Compound  Space group  Theory  Remark  Result  expt.
AlCoCuNb  F-43m, #216  r2SCAN  -  −ε′/ε″ (633 nm) 0.00; absorptance averaged over the solar spectrum in the opaque limit 43 %; luminous transmittance of a 10 nm thick film 23 %; interband ε2 averaged over 800–2500 nm 42  -
CeN₃Nb  P2₁/m, #11  r2SCAN shifted to the HSE06 gap  -  index of refraction at 43° to the a-axis for a wavelength of 589 nm 3.45; principal refractive index at 589 nm (axis inclined 28° to c) 3.70; RI at 589 nm (along b) 3.86  -
BaF₆GaLi  P312, #149  r2SCAN  -  avg. Bader vol. (Li) 2.9 Å^3; avg. Bader vol. (Ba) 25.8 Å^3; avg. Bader vol. (Ga) 6.5 Å^3; avg. Bader vol. (F) 15.6 Å^3  -
BiCa₂Na₃Sb₂Yb  Amm2, #38  HSE06  -  calculated smallest valence-to-conduction band separation at the same k-point 1.10 eV; bandgap calculated with spin–orbit coupling (SOC) 0.79 eV; calculated minimum vertical band gap in the presence of SOC 0.79 eV  -
ordered In₀.₂Ga₀.₈Sb  R3m, #160  r2SCAN+rVV10  -  energy above hull (E_hull) 15 meV per atom; atomisation energy per atom 3.07 eV atom⁻¹; ρ 5.61 g/cm^3; spin-orbit-corrected formation energy per atom -0.191 eV atom⁻¹  -
CoCu₂Ni₈  C2/m, #12  r2SCAN  -  PDOS(EF) of cobalt 3d orbitals per eV per atom of Co 1.03; PDOS(EF) of nickel 3d orbitals per eV per atom of Ni 0.90; PDOS(EF) of copper 3d orbitals per eV per atom of Cu 0.22  -
Ti2GeSi  P21/m  r2SCAN  -  ΔEf -0.71 eV atom⁻¹  -
C₁₅H₁₂BrClN₂O₃  Cc, #9  r2SCAN+rVV10  -  C 2p electron count per atom (filled states) 2.6; C 2p-band center vs. VBM (occupied states) -5.11 eV; H 1s electron count per atom (filled states) 0.6; H 1s-band center vs. VBM (occupied states) -6.07 eV; O 2p electron count per atom (filled states) 4.5; O 2p-band center vs. VBM (occupied states) -4.27 eV  -
ordered GeTe₀.₂₅Se₀.₇₅  Pmn2₁, #31  r2SCAN+rVV10  -  EFG Vzz (Te) 3.29 ×10²¹ V/m²; Te quadrupolar asymmetry parameter ηQ 0.71  -
Ag2Au2Sb  P4/mbm  r2SCAN  -  density of states at the Fermi energy including spin-orbit interaction 0.33 per eV per atom  -
B₆Fe₂Y₅  R-3m, #166  r2SCAN  metallic, and in good metals electrons carry most of the heat  B/G 1.22; longitudinal sound velocity 5.84 km/s; speed of sound (transverse waves) 3.66 km/s; Debye velocity 4.03 km/s; TD 481 K; lower limit of lattice thermal conductivity 1.2 W m-1 K-1  -
rutile FeF2  P42/mnm  r2SCAN+U  -  volume per atom 12.3 Å³ per atom  volume 12.17 Å³/atom (diffraction)